mBEEF predicts that Fe3Ge [Pm-3m] (under biaxial strain of -0.8% in the (001) plane) has a density of states within about 0.2 eV of the Fermi level of 0.497 states/eV per atom, a mean Fermi velocity of 4.470 10⁵ m/s, a spin polarisation near the Fermi level of 6.79 %, a largest spin moment on one atom of 2.575 μB, an energy relative to the unstrained cell of 0.408 meV/atom and a mean in-plane stress, positive in tension of -1.128 GPa. As measured, unstrained Fe3Ge (Pm-3m) has an ordered moment of 2.2 μB (for Fe, by magnetisation measurements).

OFR2 gives TaSr2NO3 [Cmcm] a volume of 15 Å³ per atom.

HSE06 predicts that Al2Cs2As2S [C2/m] (at 8 GPa) has a longest distance from As to its first shell of neighbours of 2.455 Å and a change in volume of -17.20 %.

PET-MAD-S 1.6 (machine-learned potential) gives Al2ZnCuY [I4mm] an elastic constant C44 of 56.60 GPa, a Poisson's ratio (Hill average) of 0.262, a longitudinal speed of sound in a polycrystal of 5.426 km/s, a transverse speed of sound in a polycrystal of 3.081 km/s and an elastic Debye temperature of 391.4 K.